When intermetallic Sr2AgBi in Fm-3m is calculated with RPA@r2SCAN, the formation energy per atom is -0.70 eV per atom.
When MgHg3SeTe3 in P3m1 is calculated with DFT-HSE06, the calculated E_g^dir is 0.192 eV.
When Mg2PbZnS4 (magnesium lead zinc sulfide) in P3m1 (at the lattice parameters of Mg2HgZnS4) is calculated with DFT (LDA), the electron effective mass m* is 0.60 m₀.
We ran rev-vdW-DF2 on Ge3Se2Te in P3m1 and found that its bulk elastic modulus is 40 GPa.
In the lab, NpNi2Si2 (I4/mmm) shows a = 3.935, c = 9.466 Å (ThCr2Si2 type). We ran DFT-PBEsol on NpNi2Si2 in I4/mmm (remark: doubtful) and found that its lattice parameter c is 9.618 Å.
We ran MACE-MPA-0 (machine-learned potential) on Pr2ZrO2 (praseodymium zirconium oxide) in I4/mmm (remark: without LO-TO splitting) and found that its top zone-centre optical mode is 427 1/cm.
Measurements on Al (Fm-3m) find a volume of 16.41 Å³/atom (diffraction). When fcc Al is calculated with PET-OMat-S (machine-learned potential), the mean atomic volume is 16.4 Å^3/atom.
When intermetallic Pt6Al in R-3 is calculated with DFT-r2SCAN, the mean atomic volume is 15.2 Å^3/atom.
When Na2ZnTiTe4 (sodium zinc titanium telluride) in I-4 is calculated with PET-OMat-S (machine-learned potential) (remark: without LO-TO splitting), the top zone-centre optical mode is 272 1/cm.
We ran AM05 on ordered SnS0.5Se0.5 in P4/mmm and found that its mean atomic volume is 25.2 Å^3/atom.
We ran DFT-PBEsol on FeCo9Pd2 in P3m1 (on the lattice of FeCo9Ni2) and found that its electronic DOS in a window of about ±0.4 eV centered on the Fermi energy is 1.031 states/eV per atom, its degree of spin polarisation around E_F is -27.89 %, its modulus of rigidity (Hill average) is 128.5 GPa, its Young's modulus (Voigt–Reuss–Hill average) is 340.1 GPa, its C11 is 539.3 GPa and its C12 is 265.0 GPa.
We ran r2SCAN+D4 on K3Na2AuO2Te in P-4m2 (+1% isotropic strain within the (001) plane) and found that its calculated E_g^dir is 1.898 eV.